First-principles data

PBE0 predicts that barium iron oxide (BaFe12O19) (P6_3/mmc) has a formation energy of -1.86 eV atom⁻¹.
MACE-MPA-0 (a learned potential that was trained on PBE), at its own relaxed structure and not DFT's gives intermetallic Zr2Co (I4/mcm) a formation energy of -0.26 eV atom⁻¹. When it is measured, the formation enthalpy is -79.3 kJ/mol (by direct synthesis calorimetry).
DFT-r2SCAN predicts that lanthanum nickel boride (LaNi12B6) (Cmc2_1) has a formation energy of -0.41 eV atom⁻¹.
B3LYP gives strontium tin selenide (Sr2SnSe5) (P2_12_12) a formation energy of -1.30 eV atom⁻¹.
B3LYP predicts that monoclinic Cu2GeS3 has a formation energy of -0.44 eV atom⁻¹. In experiments on Cu2GeS3 (Cc), the formation enthalpy is -213.7 kJ/mol (298 K, EMF with Cu4RbCl3I2 solid electrolyte).
LAK predicts that KSi2P3 (C2/c) has a formation energy of -0.45 eV atom⁻¹.
revPBE+D3 gives α-CdSO4 (Pmn2_1) a formation energy of -1.32 eV atom⁻¹. In experiments on it, the formation enthalpy is -1.6061 eV/atom (291 K).
RPBE gives SrBi2Nb2O9 (Cmc21) a formation energy of -2.13 eV atom⁻¹.
PBE0 predicts that gallium tin selenide (Ga4SnSe7) (Pc) has a formation energy of -0.69 eV atom⁻¹.
B3LYP gives LiIO3 (P63) a formation energy of -0.91 eV atom⁻¹. Measurements on it find a formation enthalpy of -120.31 kcal/mol (298 K).
optB88-vdW predicts that orthorhombic GeS has a formation energy of -0.35 eV atom⁻¹. Experiment gives it a formation enthalpy of -69 kJ/mol (298 K).
BEEF-vdW gives cubic EuF2 a formation energy of -3.93 eV atom⁻¹. Experimentally, it has a formation enthalpy of -1188 kJ/mol.